Computed values

- orthorhombic N2 Os1 (space group Pnnm, No. 58): DFT (r2SCAN) density of states N(E) averaged over approximately E_F ± 0.4 eV 0.324 states/eV per atom, G_H 241.7 GPa, aggregate Young's modulus Y (VRH) 599.7 GPa, polycrystalline Poisson's ratio ν (Hill average) 0.240, polycrystalline longitudinal sound velocity 7.281 km s⁻¹, polycrystalline transverse sound velocity 4.256 km s⁻¹
- Ca2PtRhSi2 (space group P-4m2), 1 + 1 superlattice: optB88-vdW (remark: doubtful: it includes the strain energy of another functional's geometry) E_f -0.8 eV atom⁻¹
- rhombohedral ordered Cd0.5Hg0.5CN2 (space group R-3m, No. 166), 1 + 1 superlattice: DFT (r2SCAN) (remark: doubtful) hole effective mass (harmonic mean over directions) 0.795 m_0
- tetragonal Mo2B (space group I4/mcm): rMGGAC calculated E_g 0.0 eV; vs experimental value: band gap 0 eV (a metal, no gap)
- trigonal O1 Ti6 (space group P-31m, No. 162): hybrid DFT (HSE06) calculated E_g 0.0 eV
- monoclinic ordered CdTe0.5S0.5Se2 (space group C2/m, No. 12), 2 + 2 superlattice: hybrid DFT (HSE06) calculated E_g 0.0 eV
- rhombohedral ordered MgZr0.5Ti0.5O3 (space group R3, No. 146), 1 + 1 superlattice: rigid-ion Morse (force field) incompressibility 193 GPa
- tetragonal Cu1 Ir2 Ti1 (space group P4/mmm, No. 123): vdW-DF-cx (remark: doubtful: it includes the strain energy of another functional's geometry) E_f -0.5 eV atom⁻¹
- monoclinic Al1 Ga2 Mg1 Zn4 (space group C2/m, No. 12), 2 + 2 superlattice: DFT (r2SCAN) E_f 0.0 eV atom⁻¹
- ZrTaC2 (space group R-3m), 1 + 1 superlattice: DFT (PBEsol) calculated E_g 0.0 eV
- Cr3Mo3Ge2 (space group R32), 1 + 1 superlattice: SevenNet-0 (machine-learned potential) G_H 56.51 GPa, aggregate Young's modulus Y (VRH) 156.8 GPa, maximum zone-centre phonon frequency ω_max of the modelled cell 246.8 cm⁻¹, polycrystalline Poisson's ratio ν (Hill average) 0.388, polycrystalline longitudinal sound velocity 5.863 km s⁻¹, polycrystalline transverse sound velocity 2.512 km s⁻¹
- CsNaZn2As2 (space group P4mm): mTASK hole effective mass (harmonic mean over directions) 0.482 m_0
- Ag2SiSTe2 (space group Cmc21): B3LYP calculated E_g 1.7 eV
- B11 TiAg: DFT (r2SCAN) (remark: doubtful: the average over energy may be far from the value at the Fermi level itself, and can even change the other way) density of states N(E) averaged over approximately E_F ± 0.4 eV 0.518 states/eV per atom
- hexagonal Al1 O1 Ti2 (space group P6_3/mmc, No. 194): DFT (r2SCAN) E_f -1.6 eV atom⁻¹
- tetragonal Ca1 In1 Mg2 O1 (space group P4/mmm, No. 123): LAK density of states N(E) averaged over approximately E_F ± 0.4 eV 0.270 states/eV per atom